Formula	Symmetry	Theory	Remark	V/N [Å³ per atom]	lab value
monoclinic zinc metastannate (ZnSnO3)	C2/m	DFT-PBE	-	13	-
orthorhombic Ti2TaAl3	Pmmm	EAM (force field)	doubtful: it relaxed to a cell whose proportions differ from the given one's by over 8%	18	-
monoclinic BiSbSeTe2	C2/m	PET-OMAD-S+D3(BJ) (machine-learned potential)	-	29	-
alpha-alumina	-	SevenNet-0 (machine-learned potential)	-	9	volume 8.53 Å³/atom (diffraction)
D019 Ti3Ga	-	DFT-PBEsol	-	16	volume 16.54 Å³/atom (diffraction)
NiAs-type vanadium phosphide	P63/mmc	CHGNet 0.3.0 (machine-learned potential)	-	13	volume 13.62 Å³/atom (diffraction)
PtNiGe2	P21/m	MACE-MPA-0 (machine-learned potential)	-	15	-
tetragonal SrGa4	I4/mmm	PET-OMAD-S (machine-learned potential)	-	21	volume 21.22 Å³/atom (120 K, diffraction)
hexagonal Th2Co3Au	P-6m2	DFT-PBEsol	-	19	-
hexagonal close-packed zinc	-	DFT-PBEsol	-	14	volume 15.21 Å³/atom (diffraction)
tetragonal Mo2Cr	I4/mmm	DFT-PBEsol	-	14	-
Cu6In3Sc2GaO12	P-31m	MACE-MPA-0 (machine-learned potential)	-	13	-
tetragonal ScHf4N5	I4/m	MACE-MPA-0 (machine-learned potential)	-	12	-
TiNiGeV	Pmn21	PET-OMat-S (machine-learned potential)	-	14	-
tetragonal ordered SrSe0.5S0.5	P4/mmm	SevenNet-l3i5+D3(BJ) (machine-learned potential)	-	29	-
monoclinic Bi3SbSe2Te4	Pm	MACE-MPA-0+D3(BJ) (machine-learned potential)	-	32	-